Simulation summary

Ba3SrMo4O16 in P1 | r2SCAN | mean atomic volume 16 Å³ per atom
CaF2-type nickel disilicide, +2.25% shear, axes [001] and [110] | PBE | density of electronic states g(E) within roughly 0.2 eV on either side of the Fermi level 0.306 states/eV per atom | mean Fermi velocity ⟨v_F⟩ 6.710 10⁵ m/s | E_strain 1.585 meV per atom | shearing stress (τ) 1.718 GPa
Ge3SiO8 in C2/m | PBEsol | average electron effective mass 0.28 m0
Cd2BeS2Se in P3m1 | PBEsol | hole effective mass (harmonic mean over directions) 0.297 m0 | Voigt–Reuss–Hill shear modulus 17.51 GPa | E_Hill 47.99 GPa | C11 77.28 GPa | C12 46.84 GPa
boron nitride in Fmm2 | LDA | mean atomic volume 9 Å³ per atom [expt.: BN (F-43m): volume 5.91 Å³/atom (diffraction)]
SrMg2N2 in P4mm, -1.5% [100] uniaxial strain | PBEsol | hole effective mass (harmonic mean over directions) 1.140 m0 | E_strain 2.045 meV per atom | σ_uniaxial (tensile > 0) -2.636 GPa
tantalum monoarsenide in Fm-3m | PBEsol | density of electronic states g(E) within roughly 0.2 eV on either side of the Fermi level 0.759 states/eV per atom | mean Fermi velocity ⟨v_F⟩ 6.252 10⁵ m/s | Voigt–Reuss–Hill shear modulus 47.61 GPa | E_Hill 130.7 GPa | relative total energy (I41md phase taken as zero) 585.5 meV per atom
K2Au2GeSe4 in Fddd | r2SCAN | ε(0) 10
cubic perovskite yttrium monoaluminate | r2SCAN | hole effective mass (harmonic mean over directions) 0.756 m0 | Voigt–Reuss–Hill shear modulus 154.5 GPa | E_Hill 376.1 GPa | C11 409.0 GPa | C12 128.1 GPa
NaFeP2O7 in P21 | PBE+U | magnetic moment per atom 0.0 Bohr magnetons per atom
VMnFe4 in P-6m2, +3% (0001) biaxial strain | WC (remark: doubtful) | largest local spin magnetic moment μ_spin 3.181 Bohr magnetons
Ti2VMoSi4 in Pmm2 | PET-OMAD-S (machine-learned potential) (remark: doubtful: it relaxed to a cell whose proportions differ from the given one's by over 8%) | bulk modulus B_0 162 GPa